Simulation summary

At the HSE06+D3(BJ) level, stibnite Sb2S3 [Pnma] shows a calculated widest gap in the density of states around E_F of 1.815 eV and a calculated electronic gap between occupied and empty levels of 1.815 eV. As measured, it has a band gap of 1.7 eV (orthorhombic stibnite, single crystal, optical absorption). According to HSE06 hybrid DFT, ordered Sn0.125Ge0.25Si0.625 [Pmm2] has a calculated widest gap in the density of states around E_F of 0.862 eV and a calculated electronic gap between occupied and empty levels of 0.862 eV. At the HSE06 hybrid DFT level, substitutional C on the O site (C_O) in cubic antiperovskite Ca3GeO (1 in 8) (remark: doubtful: the moment doesn't fit the electron count, so bands are partly filled on this k-mesh) shows a calculated widest gap in the density of states around E_F of 0.407 eV, a calculated electronic gap between occupied and empty levels of 0.000 eV, a total spin moment m_s of the cell of 1.25 Bohr magnetons and a maximum spin magnetic moment on a single atom of 0.178 Bohr magnetons. Experimentally, Ca3GeO (Imma) has an optical gap of 0.8 eV (from a Tauc plot for a direct gap, at room temperature, by diffuse reflectance, on a pressed powder). According to HSE06 hybrid DFT, FeAsO4 [Pmn21] (remark: not the ground state) has a calculated widest gap in the density of states around E_F of 3.033 eV, a calculated electronic gap between occupied and empty levels of 3.033 eV and a maximum spin magnetic moment on a single atom of 4.260 Bohr magnetons. Experimentally, FeAsO4 (P21/c) has an ordered moment of 4.01 μB (for Fe, 4.2 K, time-of-flight neutron powder diffraction).